{"compound": "monoclinic NiP₂", "space_group": "C2/c, monoclinic", "system": "-0.8% biaxial strain in the (100) plane", "method": "PBEsol", "volume [Å³ per atom]": 14, "measured": "unstrained NiP2 (C2/c): volume = 14.50 Å³/atom (diffraction)"}
{"compound": "Mn2Fe3PdNi4", "space_group": "P4mm", "method": "MACE-MPA-0 (machine-learned potential)", "volume [Å³ per atom]": 12}
{"compound": "CoNi₃Si₈", "space_group": "Pmmm, orthorhombic", "method": "GFN1-xTB (tight binding)", "volume [Å³ per atom]": 15}
{"compound": "SnGe₂SiO₈", "space_group": "Imm2, orthorhombic", "system": "at 12 GPa", "method": "MACE-MPA-0 (machine-learned potential)", "volume [Å³ per atom]": 9}
{"compound": "InAl2P3", "space_group": "P3m1", "method": "GFN1-xTB (tight binding)", "volume [Å³ per atom]": 23}
{"compound": "W₇Nb", "space_group": "P4̄m2, tetragonal", "method": "r²SCAN", "volume [Å³ per atom]": 16}
{"compound": "ZrSi5C6", "space_group": "P31m", "method": "WC", "volume [Å³ per atom]": 11}
{"compound": "Sn₂SSe", "space_group": "R3̄m, rhombohedral", "system": "at 0.5 GPa", "method": "PBEsol", "volume [Å³ per atom]": 25}
{"compound": "PbSiGe₂", "space_group": "P4̄m2, tetragonal", "system": "-1% biaxial strain in the (001) plane", "method": "r²SCAN", "volume [Å³ per atom]": 26}
{"compound": "Bi₂Se₃", "space_group": "Pnma, orthorhombic", "method": "GFN1-xTB (tight binding)", "volume [Å³ per atom]": 25, "measured": "volume = 28.11 Å³/atom (diffraction)"}
{"compound": "alpha-BiB₃O₆", "system": "+1.5% biaxial strain in the (100) plane", "method": "PBE", "volume [Å³ per atom]": 13, "measured": "unstrained BiB3O6 (C2): volume = 11.13 Å³/atom (diffraction)"}
{"compound": "Si₄GeSn₃", "space_group": "Cm, monoclinic", "system": "-2% uniaxial strain along [100]", "method": "PBEsol", "volume [Å³ per atom]": 25}
{"compound": "In2GaAlS6", "space_group": "P-6m2", "system": "at 2 GPa", "method": "MACE-MPA-0 (machine-learned potential)", "volume [Å³ per atom]": 21}
{"compound": "marcasite FeTe2", "space_group": "Pnnm", "system": "-3% uniaxial strain along [010]", "method": "PET-OMat-S (machine-learned potential)", "volume [Å³ per atom]": 21, "measured": "unstrained FeTe2 (Pnnm): volume = 21.44 Å³/atom (diffraction)"}
{"compound": "Y3GaO6", "space_group": "R3", "method": "PBEsol", "volume [Å³ per atom]": 13}
{"compound": "TiZrO₄", "space_group": "P4/nbm, tetragonal", "method": "MACE-MPA-0 (machine-learned potential)", "volume [Å³ per atom]": 11}
{"compound": "GeSi₃", "space_group": "P4̄m2, tetragonal", "system": "+2.4% biaxial strain in the (100) plane", "method": "PBEsol", "volume [Å³ per atom]": 21}
{"compound": "LaYAl2O6", "space_group": "Imm2", "method": "AM05", "volume [Å³ per atom]": 10}
{"compound": "InGaAl₂Sb₄", "space_group": "P1, triclinic", "system": "Cm order with 46% unlike pairs", "method": "PBE", "volume [Å³ per atom]": 32}
{"compound": "B2 TiCu", "system": "started as CsCl type", "method": "EAM (force field)", "volume [Å³ per atom]": 15, "measured": "TiCu (P4/mmm): volume = 14.08 Å³/atom (diffraction)"}
{"compound": "SrPbZrTiO₆", "space_group": "P4mm, tetragonal", "system": "-1.5% uniaxial strain along [001]", "method": "PBEsol", "volume [Å³ per atom]": 13}
{"compound": "Nb₃CP₂", "space_group": "R32, rhombohedral", "method": "PBEsol", "volume [Å³ per atom]": 14}
{"compound": "VNbSe₄", "space_group": "Cmmm, orthorhombic", "system": "+1% biaxial strain in the (001) plane", "method": "PBEsol", "volume [Å³ per atom]": 21}
{"compound": "Sb4Se3S3", "space_group": "Pmn21", "system": "-1.6% biaxial strain in the (010) plane", "method": "PET-MAD-S 1.6+D3(BJ) (machine-learned potential)", "volume [Å³ per atom]": 26}